Calculated properties

[r2SCAN meta-GGA] zirconium tungstate [P-31c, trigonal]: V/N = 16 Å^3/atom; vs measured: ZrW2O8 (P213): volume 17.44 Å³/atom (diffraction)
[r²SCAN+rVV10] ScAgSe2 [R3m, rhombohedral]: shear elastic modulus = 16 GPa, Young's modulus = 45 GPa
[r2SCAN meta-GGA] RbAuZn2 [R3m]: theoretical density = 6.19 g/cm3, E_compound − E_competing phases = -22 meV/atom, crystal binding energy relative to isolated atoms = 2.00 eV per atom, electronic DOS g(EF) = 0.33 per eV per atom
[r²SCANh] Si2P2Se [Imm2]: net magnetic moment μ = 0.0 μB/atom
[r²SCAN+rVV10] α-As2Te3 [C2/m], temperature: 300: κL along the highest-κ direction at 300 K (r2SCAN, BTE) = 2.23 W m⁻¹ K⁻¹, κL (avg., isotopically pure, 300 K, r2SCAN-BTE) = 1.26 W m⁻¹ K⁻¹, four-phonon contribution to the total scattering rate of heat-carrying phonons at 300 K (BTE, r2SCAN) = 10.1 %, Λ at κ_cum/κL = 0.5 (r2SCAN phonon BTE, 300 K) = 10.1 nm, κL along a at 300 K (BTE, r2SCAN) = 0.59 W m⁻¹ K⁻¹, lattice thermal conductivity along the b axis at 300 K (BTE, r2SCAN) = 2.23 W m⁻¹ K⁻¹; vs measured: thermal conductivity 0.025 W/(cm K) (300 K, lattice part)
[r2SCAN meta-GGA] half-Heusler NiScSb(331) [F-43m, cubic], spin-paired calculation (remark: may be polar): surface energy = 1.7 J/m2
[r2SCAN meta-GGA] skutterudite NiSb3: enthalpy of formation = -0.1 eV per atom
[r2SCAN meta-GGA] Al2IrOs(111) [Fm-3m, cubic]: WF = 4.9 eV
[r²SCAN+rVV10] HgGeSe(100) [P2_1/m, monoclinic]: surface energy = 0.4 J/m2
[HSE06 hybrid DFT] magnesium indium telluride [I-4, tetragonal]: calculated band gap = 2.0 eV
[r2SCAN meta-GGA] Zr2N(101) [P4_2/mnm, tetragonal]: surface energy = 2.3 J/m2
[r2SCAN meta-GGA] Ir4Ge3Sb6Te3(3-1-24) [R-3, rhombohedral]: surface energy = 1.0 J/m2
[r2SCAN meta-GGA] calcium metaniobate(0001) [P-3, trigonal]: surface energy = 0.8 J/m2
[DFT (PBEsol)] cubic tungsten monocarbide: V/N = 10 Å^3/atom; vs measured: WC (P-6m2): volume 10.38 Å³/atom (300 K, diffraction)
[Boltzmann equation in PET-OMat, on a structure that the potential relaxed and DFT didn't] vanadium(III) borate [R-3c, rhombohedral], temperature: 300, grain: 50: off-diagonal fraction κOD/κL at 300 K (phonon Boltzmann transport, MLFF) = 1.63 %, 4ph share of the total scattering rate of heat-carrying phonons at 300 K (phonon BTE with an ML potential) = 4.3 %, MLIP-BTE mean free path Λ50 at 50% thermal conductivity accumulation at 300 K = 39.7 nm, MLIP lattice thermal conductivity in the a direction at 300 K from the phonon BTE = 31.77 W m⁻¹ K⁻¹, lattice thermal conductivity along the b axis at 300 K from the Boltzmann transport equation with a machine-learning potential = 31.77 W m⁻¹ K⁻¹, lattice thermal conductivity κL in the c direction at 300 K from the phonon BTE with a machine learning interatomic potential = 29.24 W m⁻¹ K⁻¹
[r²SCAN, from the optical spectrum] Hg2TeF5 [Fmm2]: plasma frequency of the conduction electrons = 3.60 eV
[r²SCAN+U+rVV10] Zn4CuO5 [I-4, tetragonal]: incompressibility = 136 GPa
[r²SCAN with the gap of HSE06, with independent particles] Ga2Cd3Si2P4S4 [P-4, tetragonal]: k_film(633 nm) = 0.00, Re(ñ) of the film at 633 nm = 2.79
[HISS] AlSiCN [P3m1, trigonal]: calculated Eg (HISS) = 4.99 eV, calculated difference between the lowest direct and fundamental band gaps (E_dir − Eg) in HISS = 1.18 eV
[G0W0@r²SCAN (with r²SCAN's spin-orbit coupling added)] SnP2O7 [P63/m]: calculated lowest direct energy gap at the G0W0 level including spin–orbit interaction = 7.98 eV, lowest direct bandgap relative to the fundamental bandgap (one-shot GW with spin-orbit interaction) = 0.00 eV
[r²SCAN+rVV10] Sn7PbO16 [Cmmm, orthorhombic]: theoretical density = 7.32 g/cm3, E_compound − E_competing phases = 5 meV/atom, crystal binding energy relative to isolated atoms = 4.87 eV per atom
[r2SCAN meta-GGA] Hg4PbBi3 [I4/mmm]: V/N = 28 Å^3/atom
[r2SCAN meta-GGA] ordered Ga0.75Al0.25N [Cm, monoclinic] (remark: without LO-TO splitting): maximum zone-center phonon frequency (no LO-TO splitting) = 712 cm^-1
[r2SCAN meta-GGA] Sc6O5N [P4/mmm]: net magnetic moment μ = 0.0 μB/atom
[a photodiode's simulation (drift-diffusion, with HSE06's gap and carriers and r²SCAN's spectrum)] In7As3Te6 [F222], wavelength: 850, thickness: 800, diameter: 10, bias: 2.8, gap: HSE06, bands: hse06: QE (λ = 850 nm) = 94 %, saturation photocurrent density = 14253.3 A/cm²
[r²SCAN+rVV10] Sn2Lu6NaN9 [P-31m, trigonal]: enthalpy of formation = -1.4 eV per atom
[r²SCAN, with independent particles] DyErNi3P3O [P4/nmm]: k_film(193 nm) = 1.33, Re(ñ) of the film at 193 nm = 2.21
[r²SCAN+U] antipovite (Cu5O10P2): calculated band gap = 1.8 eV
[r2SCAN meta-GGA] orthorhombic BIBO: enthalpy of formation = -2.3 eV per atom
[r2SCAN meta-GGA] MoRbO3 [Pm-3m, cubic]: transparency bandwidth above the lowest plasmon energy = 1.06 eV, photon-energy span of the hyperbolic band = 0.00 eV, metric chroma (C*) = 66, CIELAB L* = 36, redness (a*) = 65, yellowness (b*) = -9
[Boltzmann equation in r²SCAN] CuNb3O8 [P21/c]: fractional contribution of intermode tunnelling to κph at T = 300 K from the phonon Boltzmann equation in r2SCAN = 36.42 %, ratio of largest to smallest principal lattice thermal conductivity at 300 K from the phonon Boltzmann equation at the r²SCAN level = 1.70, r2SCAN BTE phonon thermal conductivity κph in the direction of poorest heat conduction at 300 K = 1.50 W m⁻¹ K⁻¹, mean phonon Γ/ω at 300 K (r2SCAN BTE) = 4.00 %, isotropic average of the lattice thermal conductivity tensor at 300 K (Boltzmann transport, r2SCAN meta-GGA) = 2.00 W m⁻¹ K⁻¹
[r2SCAN meta-GGA] gallium(II) oxide [P6_3/mmc, hexagonal]: calculated Kane energy at the minimum direct band gap = 2.50 eV